Simulation summary

## Ti₃Si₀.₂₅As₀.₇₅ in P4₂/n, randomly mixed alloy
r2SCAN results
energy of formation: -0.7 eV/atom

## CuAl0.633Sc0.367O2 in P63/mmc, random alloy
r2SCAN results
energy of formation: -2.4 eV/atom

## Sc₅SeS₅ in C2/m
r2SCAN results
energy of formation: -2.1 eV/atom

## Sc₀.₂₅Y₀.₇₅AlO₃ in Pnma, randomly mixed alloy
r2SCAN results
energy of formation: -3.6 eV/atom

## YO in P3̄m1
r2SCAN+rVV10 results
energy of formation: -3.2 eV/atom

## SmTe₃ in Cmcm
r2SCAN+rVV10 results
energy of formation: -1.1 eV/atom

## Ag0.467Cu1.533ZnSnS4 in I-42m, random alloy
r2SCAN results
energy of formation: -0.5 eV/atom

## GeP in P3̄m1
r2SCAN+rVV10 results
energy of formation: 0.1 eV/atom
lab value: GeP (C2/m): formation enthalpy = -21 kJ/mol (298.15 K)

## Y2CoC in Immm
r2SCAN+rVV10 results
energy of formation: -0.3 eV/atom

## Ni₀.₂₅₄Ir₀.₇₄₆ in Fm3̄m, randomly mixed alloy
r2SCAN results
energy of formation: 0.0 eV/atom

## Ta0.75V1.25O5 in C2/c, random alloy
r2SCAN results
energy of formation: -2.7 eV/atom

## Ca₀.₁Sr₀.₉MoO₄ in I4₁/a, randomly mixed alloy
r2SCAN results
energy of formation: -2.8 eV/atom

## ZnO₀.₉₆₇S₀.₀₃₃ in P6₃mc, randomly mixed alloy
r2SCAN results
energy of formation: -1.6 eV/atom

## Sr3Si0.125Ge0.875O in Pnma, random alloy
r2SCAN+rVV10 results
energy of formation: -1.6 eV/atom

## Li4TaNb3O12 in R3
r2SCAN results
energy of formation: -2.8 eV/atom

## GeS0.25Se0.75 in Pnma, random alloy
r2SCAN+rVV10 results
energy of formation: -0.2 eV/atom

## LaTe₀.₇₃₃Bi₀.₂₆₇ in Fm3̄m, randomly mixed alloy
r2SCAN+rVV10 results
energy of formation: -1.7 eV/atom

## Bi₆IrO₁₂ in R3̄
r2SCAN results
energy of formation: -1.2 eV/atom

## InSbSeS₂ in P2₁/m
r2SCAN+rVV10 results
energy of formation: -0.4 eV/atom

## AmSe2I2 in P-1
r2SCAN+rVV10 results
energy of formation: -1.0 eV/atom

## BaNb₅O₈ in P4/m
r2SCAN results
energy of formation: -2.7 eV/atom

## Ti₀.₇₃₃Zr₀.₂₆₇S₃ in P2₁/m, randomly mixed alloy
r2SCAN+rVV10 results
energy of formation: -1.2 eV/atom

## Nb2S9 in P-1
r2SCAN+rVV10 results
energy of formation: -0.7 eV/atom

## Pt2CuZn in I4/mmm
r2SCAN results
energy of formation: -0.4 eV/atom

## CuAl(Te₀.₂₅S₀.₇₅)₂ in I4̄2d, randomly mixed alloy
r2SCAN+rVV10 results
energy of formation: -0.8 eV/atom

## cubic BaFeO3 in Pm-3m
r2SCAN+U results
energy of formation: -2.2 eV/atom

## Fe₀.₇₅Al₀.₂₅Pt₃ in Pm3̄m, randomly mixed alloy
r2SCAN results
energy of formation: -0.4 eV/atom

## Ge₀.₂₅₇Sr₀.₇₄₃Te in Fm3̄m, randomly mixed alloy
r2SCAN+rVV10 results
energy of formation: -1.5 eV/atom

## LiI·H₂O in Pmma
r2SCAN+rVV10 results
energy of formation: -1.2 eV/atom
lab value: LiH2IO (Pm-3m): formation enthalpy = -590.5 kJ/mol (powder, 298.15 K, National Bureau of Standards evaluation of thermochemical measurements)

## Cd₂SnSiAs₄ in I4̄
r2SCAN+rVV10 results
energy of formation: -0.2 eV/atom

## CuTeSe in Pnma
r2SCAN+rVV10 results
energy of formation: -0.1 eV/atom

## indium beta-alumina (InAl₁₁O₁₇)
r2SCAN results
energy of formation: -3.2 eV/atom